First-principles data

(001) Cu6Zn5Ge surface in P2/m, 6.4 Å film by r²SCAN → work function 4.82 eV
KAlS2 in C2/c by r²SCAN → harmonic mean of the directional hole effective masses 2.366 m₀
Hf4ZnGaN2 in P-6m2, cobalt substituting for zinc, 1 in 4 by GGA-PBEsol (remark: doubtful) → substitutional energy 0.90 eV
TeSe2 in C2, aluminum substituting for tellurium, 1 in 8 by rVV10 → substitutional energy -1.09 eV
Sc3Ir2CoSn3 in P-62m, neutral vacancy on the scandium sublattice, 27-atom cell by HSE12s → electronic density of states near the Fermi level (within about 0.4 eV) 0.339 states/eV per atom, spin polarisation near the Fermi level -0.83 %, total spin moment per cell 5.365 μB, largest on-site spin moment 1.919 μB
LiSn3BiTe5 in R3m by PET-OMAD-S (machine-learned potential) → lowest optical-branch frequency at the BZ center (negative for an imaginary mode) 30.98 cm^-1
(10-10) La2PdAl6 surface in P-3m1, 5.2 Å film by r²SCAN+SOC (remark: doubtful) → electronic density of states near the Fermi level (within about 0.2 eV) 0.512 states/eV per atom
(001) Hf4NbN5 surface in I4/m, 6.7 Å film by r²SCAN (remark: doubtful) → electronic density of states near the Fermi level (within about 0.2 eV) 0.246 states/eV per atom
(100) YCuBi2 surface in P4/nmm, 9.0 Å film by HSE → work function 3.93 eV
(100) TiCoAl surface in I4mm, 7.0 Å film by BEEF-vdW (remark: doubtful: it includes the strain energy of another functional's geometry) → surface energy per unit area 2.40 J m-2
(110) Pt3CuAl2 surface in P4/mmm, 8.0 Å film by HSE12s+SOC → work function 4.94 eV
LaY2In6 in P6/mmm, neutral vacancy on the yttrium sublattice, 27-atom cell, from the pure elements by PET-OMat-S (machine-learned potential) → formation energy E_f 1.83 eV
Mg2Ge (magnesium germanide) in P-62m, (10-10) facet, 6.2 Å film by r²SCAN+SOC → work function 3.96 eV
Sr2Ag3Zn4Sn in C222, Ga substituting for Zn (site 1 of 3), 1 in 12 by GGA-PBEsol → electronic density of states near the Fermi level (within about 0.4 eV) 0.446 states/eV per atom
MgScAu in P-62m, silver substituting for gold (next to 3 Mg and 6 Sc), 1 in 9 by GGA-PBEsol → electronic density of states near the Fermi level (within about 0.4 eV) 0.821 states/eV per atom
Ba2InSbSe5 in P21, S substituting for Se (next to 1 In and 2 Sb), 1 in 20 by HSE03 (remark: doubtful: the cells may differ in a second way, such as a distortion that only some of them made, so their differences needn't come from the stated change) → computed largest gap near EF 1.246 eV, computed E_LUMO − E_HOMO 1.246 eV; vs experimental value: undoped Ba2InSbSe5 (Cmc21): band gap 1.92 eV (powder)
pyrite-type lead dioxide in Pa-3, cobalt substituting for lead, 1 in 8 by GGA-PBEsol (remark: doubtful: the moment doesn't fit the electron count, so bands are partly filled on this k-mesh) → total spin moment per cell 1.237 μB, largest on-site spin moment 0.873 μB
(110) Ti2FeCoSb2 surface in I-42d, 4.1 Å film by r²SCAN → E_vac − E_VBM 4.09 eV
Ca6HfSe8 in Fm-3m by PET-OMAD-S (machine-learned potential) → VRH Poisson's ratio 0.240, longitudinal wave velocity of the polycrystalline aggregate 4.152 km/s, polycrystalline transverse sound velocity 2.428 km/s, elastic-constant Debye temperature TD 269.5 K
Ba2In5AlGa2 in P-4m2 by TM (remark: doubtful: it includes the strain energy of another functional's geometry) → formation energy referenced to the P-4m2 phases of Ba2In5Al3 and Ba2In5Ga3 -3.753 meV per atom
MgLu2TiO6 in R-3 by r²SCAN+rVV10 → ΔEf -3.54 eV per atom
NiAu3 in P4/mmm, neutral carbon in an interstitial position, 32-atom cell by r²SCAN (remark: doubtful: the average over energy may be far from the value at the Fermi level itself, and can even change the other way) → electronic density of states near the Fermi level (within about 0.4 eV) 0.522 states/eV per atom
TiSn4S8Se2 in C2/m, sheet, 2 layers by rev-vdW-DF2 (remark: doubtful: the gap is so narrow that the bands may be crossed or inverted) → computed band gap 0.13 eV
SrV2O6 in C2/m, K substituting for Sr, 1 in 6 by GGA-PBEsol → substitutional energy 4.91 eV
Mo3Al2C in P4132 by HSE (remark: doubtful: it includes the strain energy of another functional's geometry) → ΔEf -0.19 eV per atom
In2Se in P63/mmc, (0001) surface, 22.5 Å film by r²SCAN+SOC → electronic density of states near the Fermi level (within about 0.2 eV) 0.255 states/eV per atom
SrSiO3 (strontium metasilicate) in Pm-3m, bismuth substituting for silicon, 1 in 8 by r²SCAN+D3(BJ)-ATM (remark: doubtful: the cell isn't fully relaxed) → computed largest gap near EF 3.669 eV, computed E_LUMO − E_HOMO 0.000 eV
scandium aluminate perovskite, germanium substituting for aluminum, 12.5% Ge by r²SCAN → computed largest gap near EF 4.232 eV, computed E_LUMO − E_HOMO 0.394 eV
BaAu3Ga2 in P6/mmm, indium substituting for gold, 1 in 18 by r²SCAN → electronic density of states near the Fermi level (within about 0.4 eV) 0.402 states/eV per atom
Sc2Ir3Rh3B4 in P2/m, iron substituting for iridium (site 1 of 2), 1 in 6 by r²SCAN → substitutional energy 0.80 eV
Zr3RhCo2Ga3, (10-10)-oriented film, about 12 Å thick (on the ordered crystal's own axes), with Fe for the outermost Co by GGA-PBEsol → electronic density of states near the Fermi level (within about 0.2 eV) 0.801 states/eV per atom
BaSrPtGe in R3m by r²SCAN → volume 36.5 Å^3/atom